Formula	Symmetry	Method	Volume [A^3/atom]	expt.
antiperovskite Mn4N	Pm-3m	r2SCAN	12.6	volume = 11.57 Å³/atom (diffraction)
Pt-Al compound PtAl₃	R3̄m, #166	PBEsol	15.6	-